| Crystal | Symmetry | Case | lab value | Method | Remark | Computed minimum direct band gap [eV] |
|---|---|---|---|---|---|---|
| orthorhombic ordered GaP0.25As0.75 | Amm2 | keeping the Al4PAs3 lattice | GaP0.25As0.75 (alloy, F-43m): band gap = 1.72 eV (film, photoluminescence) | DFT (PBEsol) | - | 0.620 |
| GeSiO4 | I-4 | +2.25% biaxial strain in the (001) plane, other dimensions held | - | DFT (r2SCAN) | - | 5.382 |
| monoclinic ordered Ga0.25Al0.75N | Pm | - | Ga0.25Al0.75N (alloy, wurtzite, P63mc): band gap = 5.25 eV (film, 300 K, deep-UV photoluminescence) | GW (G0W0@PBE) | - | 4.819 |
| CaGaSiH | P3m1 | - | - | GW (G0W0@PBE) | - | 1.871 |
| tetragonal LaSi2TaO8 | I-4m2 | P = 2.5 GPa | - | HSE03 | - | 4.599 |
| tetragonal ordered Sn0.5Si0.5O2 | I41md | biaxially strained by +2.4% in the (001) plane, cell otherwise fixed | - | HSE06@PBE | - | 3.979 |
| wurtzite indium nitride | - | (0001) biaxial strain, ε = +3% | unstrained InN (P63mc): band gap = 0.7 eV (300 K, direct) | HSEsol | doubtful: the step to a band edge, which was taken from another method's bands, may not hold here | 0.435 |
| Sn2GeSeTe2 | P-3m1 | - | - | DFT (PBE) | doubtful: the gap is so narrow that the bands may be crossed or inverted | 0.041 |
| monoclinic ordered Zr0.5Ti0.5O2 | P21 | - | Zr0.5Ti0.5O2 (alloy, Pbcn): band gap = 3.65 eV (diffuse reflectance at room temperature) | hybrid DFT (HSE06) | - | 4.168 |
| high quartz (silica) | - | (10-10) biaxial strain, ε = -0.75% | unstrained SiO2 (P42/mnm): optical gap = 8.75 eV (single crystal, 290 K, optical absorption threshold) | HSE06@PBE | - | 7.683 |
| B1 sodium chloride | - | - | band gap = 9.0 eV | DFT (r2SCAN) | - | 5.969 |
| monoclinic ordered Ga1.5Al0.5O3 | Cm | P = 2.5 GPa | Ga1.5Al0.5O3 (alloy, monoclinic beta, C2/m): band gap = 5.15 eV (film, XPS energy loss onset) | HSE06@PBE | - | 4.326 |
| aktashite (Cu6Hg3As4S12) | - | [0001] axis strained uniaxially by +3% | - | DFT (PBEsol) | - | 0.281 |
| trigonal NaAgB2H8 | P3m1 | - | - | r2SCANh | - | 4.580 |
| trigonal W3MoS3Se5 | P3m1 | [11-20] axis strained uniaxially by -2% | - | HSE06@PBE | - | 2.042 |
| K2S | P63/mmc | - | - | HSE06@PBE | - | 3.640 |